First-principles data

With r2SCAN+rVV10, we obtain for Sr3Y3MgS8 (R-3m) a states at the Fermi level of 0.20 per eV per atom.
Calculations on La2AgGa (Fm-3m) with DFT (r2SCAN) yield an interband ε2 (3 eV) of 9.0 and an interband ε2 (5 eV) of 6.2.
With DFT (r2SCAN), we obtain for Y5Rh2In (I4/mcm) a plasma frequency of 2.22 eV, a rms Fermi velocity of 2.44 ×10⁵ m/s, a resistivity times mean free path of 26.7 ×10⁻¹⁶ Ω m², a lowest plasma frequency of 2.17 eV, a highest plasma frequency of 2.31 eV and a resistivity times mean free path along best axis of 24.0 ×10⁻¹⁶ Ω m².
Calculations on MgCrP2O7 (P-1) with hybrid DFT (HSE06) yield a sizes of the largest moments within atomic spheres (Cr) of 3.07 μB.
Calculations on Ti4MnPt5 (Pmmm) with DFT (r2SCAN) yield a states at the Fermi level per eV per atom of its element (Ti 3d) of 0.93, a states at the Fermi level per eV per atom of its element (Mn 3d) of 0.34 and a states at the Fermi level per eV per atom of its element (Pt 5d) of 0.22.
Calculations on NaUO2(AsO4) (P-1) with DFT (r2SCAN) yield an electrons per atom (filled shells, U 6d) of 1.7, a band centre from the valence band top (filled shells, U 6d) of -3.20 eV, an electrons per atom (filled shells, U 5f) of 2.6, a band centre from the valence band top (filled shells, U 5f) of -1.68 eV, an electrons per atom (filled shells, As 4s) of 0.6 and a band centre from the valence band top (filled shells, As 4s) of -8.21 eV.
With DFT (r2SCAN), we obtain for SrGeS2 (Pm) an electron density of states mass of 0.90 m_e, an effective density of conduction states at 300 K of 2.2e+19 per cm³, a distance to the next conduction band of 1.51 eV, a hole mass of 0.59 m_e, a hole density of states mass of 0.83 m_e and an effective density of valence states at 300 K of 1.9e+19 per cm³.
Calculations on Ca4Au3In (Pmmm) with DFT (r2SCAN) yield a mean Bader basin volume (Ca) of 14.2 Å³, a mean Bader basin volume (Au) of 34.7 Å³ and a mean Bader basin volume (In) of 35.9 Å³.
Calculations on Ca3Pd5Al2 (P4/mbm) with DFT (r2SCAN) yield a formation energy of -0.74 eV/atom.
Calculations on Sc2Pt2Si3 (Cmcm) with DFT (r2SCAN) yield a resistivity times mean free path along worst axis of 46.6 ×10⁻¹⁶ Ω m².
With r2SCAN with spin–orbit coupling, we obtain for KGaSe2 (C2/c) a valence spin splitting of 0.00 meV, a valence spin splitting coefficient α of 0.00 eV Å, a conduction spin splitting of 0.00 meV and a conduction spin splitting coefficient α of 0.00 eV Å.
Calculations on ordered Mg0.5Cd0.5S (Cm) with DFT (r2SCAN) yield an elastic constant (C44) of 25.2 GPa, an elastic constant (C55) of 20.4 GPa, an elastic constant (C66) of 13.9 GPa, an elastic constant (C15) of 3.1 GPa, an elastic constant (C25) of 6.9 GPa and an elastic constant (C35) of -10.4 GPa.
Calculations on Nb3Fe8Pt (P3m1) with DFT (r2SCAN) yield an electrons per atom (filled shells, Nb 4d) of 4.3, a band centre from the Fermi level (filled shells, Nb 4d) of -2.56 eV, an electrons per atom (filled shells, Fe 3d) of 6.7, a band centre from the Fermi level (filled shells, Fe 3d) of -2.64 eV, an electrons per atom (filled shells, Pt 5d) of 8.9 and a band centre from the Fermi level (filled shells, Pt 5d) of -3.87 eV.
Calculations on Rb2UPu2Se6 (C2/m) with r2SCAN+rVV10 yield a formation energy of -1.74 eV/atom.
With DFT (r2SCAN), we obtain for indium (Cmcm) an electrons per atom (filled shells, In 5s) of 1.3, a band centre from the Fermi level (filled shells, In 5s) of -4.61 eV, an electrons per atom (filled shells, In 5p) of 1.7 and a band centre from the Fermi level (filled shells, In 5p) of -3.47 eV.
Calculations on C4H6Ag2F6O7S2 (P-1) with r2SCAN+rVV10 shifted to the HSE06 gap yield an onset of direct absorption at 1 per μm of 5.61 eV, a computed onset above band gap of 0.84 eV, an onset of direct absorption at 10 per μm of 7.34 eV, a direct absorption at 589 nm of 0.00 per μm and an efficiency of an ideal solar cell 0.5 μm thick by direct absorption of 0.0 %.
With DFT (r2SCAN), we obtain for W4Mo5Cr (P4/mmm) an interband ε2 (0.5 eV) of 35, an interband ε2 (0.75 eV) of 29, an interband ε2 (1 eV) of 23, an interband ε2 (1.25 eV) of 21, an interband ε2 (1.5 eV) of 26 and an interband ε2 (2 eV) of 29.
With DFT (r2SCAN), we obtain for MgPd2Sn (Fm-3m) a formation energy of -0.67 eV/atom.
With DFT (r2SCAN), we obtain for Y4CTe2Se (P2/m) a mean Bader basin volume (Y) of 16.1 Å³, a mean Bader basin volume (C) of 23.6 Å³, a mean Bader basin volume (Te) of 39.2 Å³ and a mean Bader basin volume (Se) of 31.1 Å³.
With DFT (r2SCAN), we obtain for La5IrAu2 (Pbam) a states at the Fermi level per eV per atom of its element (La 5d) of 1.15, a states at the Fermi level per eV per atom of its element (La 4f) of 0.13, a states at the Fermi level per eV per atom of its element (Ir 5d) of 0.17 and a states at the Fermi level per eV per atom of its element (Au 5d) of 0.061.
With DFT (r2SCAN), we obtain for MgIn2GeN4 (I-42m) an electron effective mass of 0.15 m_e.
In experiments on URhSi (Pnma), the saturation moment per atom is 0.1903 μB (single crystal, 2 K, SQUID magnetometry). Calculations on URhSi (Pnma) with DFT (r2SCAN) yield a magnetic moment of 0.00 μB/atom.
With DFT (r2SCAN), we obtain for DyCo4B (P6/mmm) a bulk modulus of 169 GPa.
Calculations on CaRh2Al2 (P4/mbm) with DFT (r2SCAN) yield a volume of 16.1 Å³/atom.
With DFT (r2SCAN), we obtain for MgRh2Ga2 (P4/mbm) a mean Bader basin volume (Mg) of 6.0 Å³, a mean Bader basin volume (Rh) of 20.9 Å³ and a mean Bader basin volume (Ga) of 13.2 Å³.
With DFT (r2SCAN), we obtain for Sc2PdGa (P4/mmm) a unscreened plasma energy of free electrons of 4.58 eV, a least unscreened plasma energy over polarisations of 4.41 eV, a lowest plasmon of 12.68 eV, a plasmonic quality −ε1/ε2 at 633 nm of 0.08, a sunlight absorbed by an opaque piece of 46 % and a daylight through a 10 nm film of 37 %.
Calculations on NbRuGa (P-62m) with DFT (r2SCAN) yield a wavelength (dip in reflectance) of 390 nm and a reflectance (dip in reflectance) of 54 %.
Calculations on MgTiO(BO3) (Pmc21) with r2SCAN+U yield a mean Bader charge (Mg) of 1.77 e, a mean Bader charge (Ti) of 2.07 e, a mean Bader charge (B) of 2.42 e and a mean Bader charge (O) of -1.56 e.
Calculations on C20H12Br2N2 (P-1) with r2SCAN+rVV10 yield a nearest neighbours (C–H) of 1.08 Å, a nearest neighbours (C–N) of 1.32 Å, a nearest neighbours (C–C) of 1.37 Å and a nearest neighbours (C–Br) of 1.90 Å.
Calculations on Ni3Sn2As2 (R-3m) with DFT (r2SCAN) yield a quadrupole coupling size (As) of 113 MHz and a highest NQR line (As) of 56.5 MHz.
Calculations on PbAl4O7 (Pmn21) with r2SCAN shifted to the HSE06 gap with spin–orbit coupling yield an onset of direct absorption at 1 per μm of 5.27 eV, a computed onset above band gap of 0.49 eV, an onset of direct absorption at 10 per μm of 5.37 eV, a direct absorption at 589 nm of 0.00 per μm and an efficiency of an ideal solar cell 0.5 μm thick by direct absorption of 0.0 %.
Calculations on RbNp(PO4)2 (C2/m) with DFT (r2SCAN) yield a sizes of spin moments (with spin-orbit coupling, Np) of 1.68 μB and a net spin moment (with spin-orbit coupling) of 1.88 μB per formula unit.